First-principles data

crystal, symmetry, case, functional, remark, mean atomic volume [Å^3/atom], measured
Sn2YZn, P4/mmm, -, HSEsol, -, 22, -
IrPt3, Pm-3m, -, r2SCAN+rVV10, -, 15, -
CdO4Zn3, R3m, (11-20) in-plane biaxial strain of -1.6%, SevenNet-l3i5 (machine-learned potential), -, 13, -
Cs2SeS2, Cmc21, -, PBEsol, -, 33, -
Te, P3121, -, LDA, -, 31, volume 33.99 Å³/atom (diffraction)
STeV, P3m1, -, HSE06+D3(BJ), doubtful, 21, -
AuF6Rb, R-3m, -, optPBE-vdW, -, 17, -
Br3ClCs2F2Se, Fmm2, -, r²SCAN, -, 32, -
C3Ta3TiW2, P3m1, -, HSE06, -, 13, -
S3SeZn4, P3m1, -, vdW-DF-cx, -, 20, -
CuOScTe, P4/nmm, -, r²SCAN, -, 17, -
strontium metaniobate, C2/m, -, LDA, -, 14, SrNb2O6 (P21/c): volume 13.18 Å³/atom (diffraction)
AuCoSn4, P4/mmm, -, mBEEF, -, 22, -
Hg5Se3Te2, R3m, -, PBEsol, -, 31, -
AsBiCa2Mg, Cmc2_1, -, PET-OMat-S (machine-learned potential), -, 28, -
CaCd2Se4Zn, R3m, -, LDA, -, 27, -